Simulation summary

GGA-PBEsol run on HfTaMn2 intermetallic [#123] finished: a-axis length = 3.062 angstrom, cell length c = 6.155 angstrom, density = 13.50 g/cm³, average nearest-neighbour interatomic distance = 2.639 angstrom
HSE06 run on dibismuth tetroxide [#15], -1.5% biaxial strain in the (100) plane finished: a-axis length = 12.47 angstrom, lattice parameter b = 5.042 angstrom, cell length c = 5.592 angstrom, density = 9.483 g/cm³, average nearest-neighbour interatomic distance = 2.094 angstrom, minimum first-shell coordination distance d_min of Bi = 2.084 angstrom; vs experimental value: BiO2 (C2/c): a = 12.367, b = 5.118, c = 5.567 Å (powder diffraction, on the paper's own axes)
r²SCAN run on KLiSn4Cl10 [I422] finished: a-axis length = 7.872 angstrom, cell length c = 13.91 angstrom, density = 3.372 g/cm³, average nearest-neighbour interatomic distance = 2.706 angstrom, minimum first-shell coordination distance d_min of Cl = 2.594 angstrom, maximum distance from Cl to its first-shell neighbors = 3.795 angstrom
r²SCAN run on MgZrPt4Ga2 intermetallic [#38], +3% biaxial strain in the (001) plane finished: a-axis length = 7.403 angstrom, lattice parameter b = 3.514 angstrom, cell length c = 10.36 angstrom, density = 12.76 g/cm³, average nearest-neighbour interatomic distance = 2.642 angstrom, minimum first-shell coordination distance d_min of Zr = 2.878 angstrom
r2SCAN+D3(BJ) run on PtS3SeV [#156], spins alternating (0001) planes finished: a-axis length = 3.455 angstrom, cell length c = 11.12 angstrom, density = 6.083 g/cm³, average nearest-neighbour interatomic distance = 2.397 angstrom
r2SCAN+D3(BJ) run on C4H6N4O3S2 [#2], at 4 GPa finished: a-axis length = 5.004 angstrom, lattice parameter b = 8.378 angstrom, cell length c = 8.677 angstrom, density = 2.163 g/cm³, average nearest-neighbour interatomic distance = 1.223 angstrom, minimum first-shell coordination distance d_min of O = 1.233 angstrom; vs experimental value: C4H6N4O3S2 (P-1): a = 5.318, b = 9.065, c = 9.43 Å (single crystal, single-crystal X-ray diffraction, on the paper's own axes)
HSE06+D3 run on lanthanum tin bromide (La2SnBr2) [#166] finished: a-axis length = 4.548 angstrom, cell length c = 30.39 angstrom, density = 5.091 g/cm³, average nearest-neighbour interatomic distance = 3.128 angstrom
r²SCAN run on Mg3NbAu4 [P4/mmm], +1% biaxial strain in the (001) plane finished: a-axis length = 3.140 angstrom, cell length c = 14.20 angstrom, density = 11.31 g/cm³, average nearest-neighbour interatomic distance = 2.833 angstrom, minimum first-shell coordination distance d_min of Au = 2.821 angstrom, maximum distance from Au to its first-shell neighbors = 3.140 angstrom
HSE06+D3 run on nitrogen(IV) oxide [#2], at 4.5 GPa finished: a-axis length = 3.760 angstrom, lattice parameter b = 3.712 angstrom, cell length c = 4.859 angstrom, density = 2.364 g/cm³, average nearest-neighbour interatomic distance = 1.186 angstrom, minimum first-shell coordination distance d_min of O = 1.186 angstrom; vs experimental value: NO2 (solid, Im-3) at ambient pressure: density = 1.979 g/cm³ (78 K)
HSE06 run on yttrium molybdenum oxide (Y6MoO12) [#148] finished: a-axis length = 9.726 angstrom, cell length c = 9.304 angstrom, density = 5.369 g/cm³, average nearest-neighbour interatomic distance = 2.084 angstrom
r2SCAN+D3(BJ) run on elemental selenium [#166], at 2 GPa finished: a-axis length = 3.348 angstrom, cell length c = 15.11 angstrom, density = 5.363 g/cm³, average nearest-neighbour interatomic distance = 2.152 angstrom, minimum first-shell coordination distance d_min of Se = 2.152 angstrom, maximum distance from Se to its first-shell neighbors = 2.152 angstrom; vs experimental value: Se (phase not stated) at ambient pressure: density = 4.79 g/cm³ (given as specific gravity)
r²SCAN run on vanadium tantalum niobium nitride (VTaNbN3) [#156], at 6 GPa finished: a-axis length = 3.036 angstrom, cell length c = 7.441 angstrom, density = 10.26 g/cm³, average nearest-neighbour interatomic distance = 2.126 angstrom, minimum first-shell coordination distance d_min of N = 2.083 angstrom, maximum distance from N to its first-shell neighbors = 2.213 angstrom
r²SCAN run on NaCa2Ga4 intermetallic [#71], -2.25% biaxial strain in the (100) plane finished: a-axis length = 4.172 angstrom, lattice parameter b = 4.286 angstrom, cell length c = 18.79 angstrom, density = 3.776 g/cm³, average nearest-neighbour interatomic distance = 2.769 angstrom, minimum first-shell coordination distance d_min of Ca = 3.102 angstrom
HSE06 run on aluminum gallium nitride (AlGaN2) [#156], +2.4% uniaxial strain along [11-20] finished: a-axis length = 3.131 angstrom, cell length c = 15.30 angstrom, density = 4.707 g/cm³, average nearest-neighbour interatomic distance = 1.908 angstrom, minimum first-shell coordination distance d_min of Ga = 1.929 angstrom, maximum distance from Ga to its first-shell neighbors = 1.958 angstrom
GGA-PBE run on scandium manganese tin germanide (ScMn6Sn4Ge2) [#191] finished: a-axis length = 5.313 angstrom, cell length c = 8.638 angstrom
GGA-PBEsol run on Au7In2Ga2 intermetallic [#12] finished: a-axis length = 12.03 angstrom, lattice parameter b = 8.861 angstrom, cell length c = 4.220 angstrom, density = 13.61 g/cm³, average nearest-neighbour interatomic distance = 2.625 angstrom, angle β between the conventional lattice vectors a and c = 108.4 degrees
r²SCAN run on HfTi2PdNi3P4 [Pm] finished: a-axis length = 6.153 angstrom, lattice parameter b = 3.622 angstrom, cell length c = 6.986 angstrom, density = 7.258 g/cm³, average nearest-neighbour interatomic distance = 2.339 angstrom, angle β between the conventional lattice vectors a and c = 90.14 degrees
GGA-PBEsol run on cadmium metagermanate [#167], at 20 GPa finished: a-axis length = 5.154 angstrom, cell length c = 12.49 angstrom, density = 8.082 g/cm³, average nearest-neighbour interatomic distance = 1.922 angstrom, minimum first-shell coordination distance d_min of Ge = 1.867 angstrom, maximum distance from Ge to its first-shell neighbors = 1.867 angstrom; vs experimental value: CdGeO3 (diopside type, C2/c) at ambient pressure: density = 5.7 g/cm³ (direct density measurement)
r²SCAN run on AsCMo3 [#63] finished: a-axis length = 3.132 angstrom, lattice parameter b = 10.94 angstrom, cell length c = 7.964 angstrom, density = 9.123 g/cm³, average nearest-neighbour interatomic distance = 2.192 angstrom, minimum first-shell coordination distance d_min of Mo = 2.052 angstrom
r²SCAN run on TiCu4 [I4/m] finished: a-axis length = 5.805 angstrom, cell length c = 3.668 angstrom, density = 8.116 g/cm³, average nearest-neighbour interatomic distance = 2.574 angstrom, minimum first-shell coordination distance d_min of Ti = 2.600 angstrom, maximum distance from Ti to its first-shell neighbors = 2.600 angstrom; vs experimental value: a = 5.84, c = 3.62 Å (α, D1a, MoNi4 type)
r²SCAN run on Mn [P63/mmc], at 15 GPa finished: a-axis length = 2.424 angstrom, cell length c = 11.77 angstrom, density = 9.136 g/cm³, average nearest-neighbour interatomic distance = 2.406 angstrom, minimum first-shell coordination distance d_min of Mn = 2.403 angstrom, maximum distance from Mn to its first-shell neighbors = 2.424 angstrom; vs experimental value: Mn (α, body-centered cubic, I-43m) at ambient pressure: density = 7.44 g/cm³
HSE06 run on BaO3Sb [#12], +1.5% uniaxial strain along [001] finished: a-axis length = 10.38 angstrom, lattice parameter b = 5.946 angstrom, cell length c = 6.091 angstrom, density = 6.692 g/cm³, average nearest-neighbour interatomic distance = 2.189 angstrom, minimum first-shell coordination distance d_min of Sb = 2.004 angstrom
r²SCAN run on titanium indium nitride (Ti3InN2) [#194], at 16 GPa finished: a-axis length = 2.980 angstrom, cell length c = 18.41 angstrom, density = 6.717 g/cm³, average nearest-neighbour interatomic distance = 2.185 angstrom, first-shell ⟨d⟩ at the Ti site = 2.071 angstrom
r²SCAN run on silver gallate [#33], +0.5% biaxial strain in the (100) plane finished: a-axis length = 5.480 angstrom, lattice parameter b = 7.212 angstrom, cell length c = 5.554 angstrom, density = 6.342 g/cm³, average nearest-neighbour interatomic distance = 1.966 angstrom, minimum first-shell coordination distance d_min of Ga = 1.845 angstrom; vs experimental value: AgGaO2 (Pna21): a = 5.562, b = 7.147, c = 5.469 Å (293 K, diffraction, on the paper's own axes)
HSE06 run on Cd4Pb6S5Se4Te [#6] finished: a-axis length = 7.307 angstrom, lattice parameter b = 4.159 angstrom, cell length c = 17.26 angstrom, density = 7.353 g/cm³, average nearest-neighbour interatomic distance = 2.861 angstrom, angle β between the conventional lattice vectors a and c = 98.67 degrees
r2SCAN+D3(BJ) run on PNO2F6 [C2/m], -2% biaxial strain in the (001) plane finished: a-axis length = 8.391 angstrom, lattice parameter b = 5.420 angstrom, cell length c = 4.864 angstrom, density = 2.868 g/cm³, average nearest-neighbour interatomic distance = 1.471 angstrom, minimum first-shell coordination distance d_min of F = 1.613 angstrom
r²SCAN run on Ga4AlN2As3 [R3m] finished: a-axis length = 3.671 angstrom, cell length c = 45.54 angstrom, density = 5.236 g/cm³, average nearest-neighbour interatomic distance = 2.170 angstrom, minimum first-shell coordination distance d_min of As = 2.340 angstrom, maximum distance from As to its first-shell neighbors = 2.444 angstrom
r²SCAN run on Mg4Sn3 intermetallic [#71] finished: a-axis length = 3.271 angstrom, lattice parameter b = 4.333 angstrom, cell length c = 23.00 angstrom, density = 4.619 g/cm³, average nearest-neighbour interatomic distance = 3.125 angstrom, minimum first-shell coordination distance d_min of Mg = 3.079 angstrom
r²SCAN run on α-Cr2Ti, at 8 GPa finished: a-axis length = 6.729 angstrom, density = 6.620 g/cm³, average nearest-neighbour interatomic distance = 2.516 angstrom, minimum first-shell coordination distance d_min of Ti = 2.790 angstrom, maximum distance from Ti to its first-shell neighbors = 2.914 angstrom, volumetric change = -3.415 %; vs experimental value: Cr2Ti (C15, Fd-3m) at ambient pressure: a = 6.91 Å
r²SCAN run on In3Al2Sb2As3 [Imm2], +1% biaxial strain in the (010) plane finished: a-axis length = 4.362 angstrom, lattice parameter b = 4.310 angstrom, cell length c = 30.86 angstrom, density = 4.962 g/cm³, average nearest-neighbour interatomic distance = 2.636 angstrom, minimum first-shell coordination distance d_min of As = 2.531 angstrom
r2SCAN+D3(BJ) run on O6Se2Zr [#164] finished: a-axis length = 5.560 angstrom, cell length c = 5.282 angstrom, density = 4.053 g/cm³, average nearest-neighbour interatomic distance = 1.733 angstrom, minimum first-shell coordination distance d_min of O = 1.691 angstrom, maximum distance from O to its first-shell neighbors = 1.691 angstrom; vs experimental value: O6Se2Zr (phase not stated): density = 4.3 g/cm³
r²SCAN run on cesium telluride (Cs2Te5) [#12] finished: a-axis length = 12.30 angstrom, lattice parameter b = 9.591 angstrom, cell length c = 5.850 angstrom, density = 4.904 g/cm³, average nearest-neighbour interatomic distance = 3.142 angstrom, angle β between the conventional lattice vectors a and c = 117.5 degrees